Calculated properties

compound  symmetry  case  theory  result  experimental value
orthorhombic Ba2PrInTe5 (barium praseodymium indium telluride)  Cmc2_1  -  HSE06  averaged effective mass of the heavier carrier type with the HSE06 hybrid functional 0.719 m_e  -
monoclinic CaAl2O4 (calcium aluminum oxide)  P2_1  -  HSEsol  computed E_gap 6.0 eV  -
hexagonal intermetallic TiCuSn  P6_3mc  -  r2SCAN+rVV10  heat of formation -0.3 eV atom⁻¹  -
Bi2TeS2  R3m  temperature: 300  Boltzmann equation in the hybrid HSE06+D3  average κ_L at 300 K (HSE06, BTE) 1.98 W m-1 K-1; smallest principal value of the HSE06 BTE lattice thermal conductivity tensor at 300 K 1.13 W m-1 K-1; κ_L,max/κ_L,min at 300 K (HSE06, BTE) 2.13; mean ratio of phonon linewidth to phonon frequency at 300 K from the Boltzmann equation with HSE06 force constants 3.73 %; wave-like tunneling fraction of κ_L at 300 K from the Boltzmann transport equation with HSE06 8.03 %  -
half-Heusler BiErNi  F-43m  -  HSE06  heat of formation -0.9 eV atom⁻¹  -
wurtzite ZnS  P63mc  -  r2SCAN+rVV10  shear modulus G 35 GPa; Young's modulus 91 GPa  shear modulus = 33.3 GPa (single crystal), Young's modulus = 87.3 GPa (single crystal)
orthorhombic Na2AuSb (sodium gold antimonide)  Cmcm  -  r²SCAN  magnetic moment 0.0 μB per atom  -
orthorhombic Cu2S3Si  Cmc2_1  -  r²SCAN  computed E_gap 1.6 eV  Cu2S3Si (phase not stated): band gap = 2.56 eV
CaC2-III  C2/m  -  HSE06  cell volume per atom 16 Å³ per atom  CaC2 (P-1): volume = 16.32 Å³/atom (diffraction)
rhombohedral Ba2LuBiO6 (barium lutetium bismuth oxide)  R-3  -  DD-RSH-CAM with spin-orbit coupling  computed E_g^dir − E_g (DD-RSH-CAM) 0.21 eV  -
Mg2Ge3O8  P63mc  -  r²SCAN  shear modulus G 79 GPa; Young's modulus 204 GPa  -
rhombohedral KZr4Se8 (potassium zirconium selenide)  R-3m  -  r²SCAN  shear modulus G 14 GPa; Young's modulus 35 GPa  -